Calculated properties

At the DFT (r2SCAN) level, tetragonal thallium rhenium oxide Tl3ReO5 (No. 107) shows a net magnetization of 0.00 Bohr magnetons per atom.
According to DFT (r2SCAN), tetragonal tantalum niobium oxide TaNb2O3 (No. 131) has an atomic volume of 12.5 Å³/atom.
At the DFT (PBE) level, hexagonal Rh6BiSbAs3 (No. 187) shows an atomic volume of 16.7 Å³/atom.
According to hybrid DFT (HSE06), trigonal KGeSiH (No. 156) has a calculated Eg (direct) of 1.72 eV.
At the hybrid DFT (HSE06) level, hexagonal yttrium zinc nitride YZn3N3 (No. 194) shows a net magnetization of 0.00 Bohr magnetons per atom.
According to DFT (r2SCAN), orthorhombic yttrium scandium sulfide YScS3 (No. 62) has an atomic volume of 21.3 Å³/atom.
When Ba2ZnTeO6 (12-layer polytype, R-3m) is measured, the band gap is 3.52 eV (powder, UV-visible absorption). At the DFT (r2SCAN) level, monoclinic Ba2ZnTeO6 (No. 12) shows a calculated band-gap energy of 2.78 eV.
According to r²SCAN+rVV10, rhombohedral Tl3AsTe3 (No. 160) has a D_calc of 7.27 g/cm3 and a cohesion energy of 2.66 eV atom⁻¹.
At the DFT (PBEsol) level, hexagonal zirconium platinum phosphide ZrPtP (No. 187) shows an atomic volume of 16.6 Å³/atom.
At the r²SCAN+rVV10 level, orthorhombic rubidium strontium arsenide RbSrAs (No. 62) shows a calculated Eg (direct) of 1.66 eV.
According to DFT (r2SCAN), Sc2RuTe2 (I-42d) has a net magnetization of 0.00 Bohr magnetons per atom.
According to DFT (PBE), orthorhombic YGa intermetallic (No. 63) has a D_calc of 5.46 g/cm3, a signed distance to the hull of all other phases (positive above) of -49 meV/atom, a cohesion energy of 4.08 eV atom⁻¹ and a density of states at the Fermi level of 0.94 per eV per atom.
According to DFT (PBEsol), tetragonal Ba2Y5Mg6 intermetallic (No. 139) has an atomic volume of 30.2 Å³/atom.
According to DFT (r2SCAN), cubic ordered Hg0.5Zn0.5 (No. 198) has an atomic volume of 19.2 Å³/atom.
At the DFT (PBE) level, cubic ZrCuBi intermetallic (No. 216) shows a D_calc of 9.05 g/cm3, a signed distance to the hull of all other phases (positive above) of 346 meV/atom, a cohesion energy of 4.01 eV atom⁻¹ and a density of states at the Fermi level of 0.94 per eV per atom.
In experiments on HgSO4 (Pmn21), the refractive index is 1.81 (at 589 nm, middle principal value). According to r²SCAN, of the electrons alone, orthorhombic HgSO4 (mercuric sulfate) (No. 31) has a double refraction of 0.118 and a refr. index of 1.893.
At the hybrid DFT (HSE06) level, monoclinic LiIn2Se3I (No. 8) shows a calculated band-gap energy of 2.20 eV.
Measurements on Li2Ca (P63/mmc) find a formation enthalpy of -8.099 kJ/mol (solution calorimetry in liquid Al). According to DFT (r2SCAN), cubic Li2Ca intermetallic (No. 227) has a formation energy per atom of -0.02 eV atom⁻¹.
At the hybrid DFT (HSE06) level, tetragonal cesium yttrium selenide CsYSe4 (No. 125) shows a calculated band-gap energy of 1.26 eV.
According to PBEsol, Reuss's bound at 300 K, tetragonal yttrium aluminum germanide Y2AlGe2 (No. 127) has a BR (300 K, PBEsol) of 77.3 GPa.
At the DFT (r2SCAN) level, rhombohedral In2(CN2)3 (No. 167) shows a D_calc of 3.75 g/cm3, a signed distance to the hull of all other phases (positive above) of -2 meV/atom and a cohesion energy of 5.16 eV atom⁻¹.
Experiment gives LiNbO3 (R3c) a volume of 10.55 Å³/atom (diffraction). At the r²SCAN+D4 level, ferroelectric lithium niobate shows an atomic volume of 10.5 Å³/atom.
At the DFT (r2SCAN) level, K4Sc2Si2O9 (C2) shows a D_calc of 2.47 g/cm3 and a cohesion energy of 5.56 eV atom⁻¹.
At the DFT (r2SCAN) level, KBr2Cl (P4/nmm) shows a formation energy per atom of -1.12 eV atom⁻¹.